When LaSrGe (space group #62) is calculated with r²SCAN, the magnetic moment is 0.33 μB/atom.
Experimentally, YMoFe11 (alloy, I4/mmm) has a saturation moment per atom of 1.508 μB (5 K, high-field magnetization extrapolated to zero field). When YMoFe11 (space group Imm2) is calculated with r²SCAN, the magnetic moment is 2.00 μB/atom.
We ran r2SCAN+U on WP2O7 (space group Pa-3) and found that its magnetic moment is 0.00 μB/atom.
As measured, PtCo (P4/mmm) has a net moment of 1.2 μB/atom. We ran r²SCAN on PtCo (space group #141) and found that its magnetic moment is 1.21 μB/atom.
When GdNpPO (space group Pmc21) is calculated with r²SCAN, the magnetic moment is 0.00 μB/atom.
We ran r2SCAN+U on CrLi₂O₂ (space group #71) and found that its magnetic moment is 0.00 μB/atom.
We ran r²SCAN on Mn₄Sc₃Ge₄ (space group #71) and found that its magnetic moment is 0.00 μB/atom.
We ran r²SCAN on AgTi₂Zr (space group #123) and found that its magnetic moment is 0.00 μB/atom.
We ran r2SCAN+U on Yb2Ti(BO3)2 (space group C2/m) and found that its magnetic moment is 0.00 μB/atom.
We ran r²SCAN on Au₂IrCoLa₈ (space group #10) and found that its magnetic moment is 0.00 μB/atom.
We ran r²SCAN on AuIr₂Ti₃ (space group #123) and found that its magnetic moment is 0.27 μB/atom.
We ran r2SCAN+U on SnCrYO₆ (space group #9) and found that its magnetic moment is 0.11 μB/atom.
We ran r²SCAN on CuRh₂Ni (space group #119) and found that its magnetic moment is 0.00 μB/atom.
We ran r²SCAN on CoCa₃N₃ (space group #176) and found that its magnetic moment is 0.00 μB/atom.
We ran r²SCAN on Ir₆Ni₅Co (space group #71) and found that its magnetic moment is 0.16 μB/atom.
When InPt₂Ba₃O₉ (space group #194) is calculated with r²SCAN, the magnetic moment is 0.06 μB/atom.
When Ba8Sn2P (space group C2/m) is calculated with r²SCAN, the magnetic moment is 0.00 μB/atom.
When CrInTe₂ (space group #164) is calculated with r2SCAN+rVV10, the magnetic moment is 0.00 μB/atom.
When Co₂CeCsBr₈ (space group #148) is calculated with r2SCAN+U+rVV10, the magnetic moment is 0.58 μB/atom.
We ran r²SCAN on AlGaFe₁₄ (space group #65) and found that its magnetic moment is 2.25 μB/atom.
When La11Zn4In9 (space group Cmmm) is calculated with r²SCAN, the magnetic moment is 0.08 μB/atom.
When CoRbFr₂F₆ (space group #71) is calculated with r2SCAN+U, the magnetic moment is 0.00 μB/atom.
When Zn₅PdTi₄ (space group #123) is calculated with r²SCAN, the magnetic moment is 0.00 μB/atom.
When CeAm2TaO6 (space group P21/c) is calculated with r2SCAN+U, the magnetic moment is 0.00 μB/atom.
When AgPtBr2F4 (space group C2/m) is calculated with r²SCAN, the magnetic moment is 0.00 μB/atom.
When Y2CrZnAs2O2 (space group P-4m2) is calculated with r²SCAN, the magnetic moment is 0.50 μB/atom.
When Ga₂IrCo (space group #225) is calculated with r²SCAN, the magnetic moment is 0.00 μB/atom.
When Ir₄Co₃Fe (space group #139) is calculated with r²SCAN, the magnetic moment is 0.00 μB/atom.
When CrN (space group #216) is calculated with r²SCAN, the magnetic moment is 1.06 μB/atom.
We ran r²SCAN on OsTl₃K₂O₆ (space group #12) and found that its magnetic moment is 0.08 μB/atom.
We ran r2SCAN+U on KFe₃H₂As₄O₁₆ (space group #15) and found that its magnetic moment is 0.00 μB/atom.
When orthorhombic FeMnP (space group #62) is calculated with r²SCAN, the magnetic moment is 1.33 μB/atom.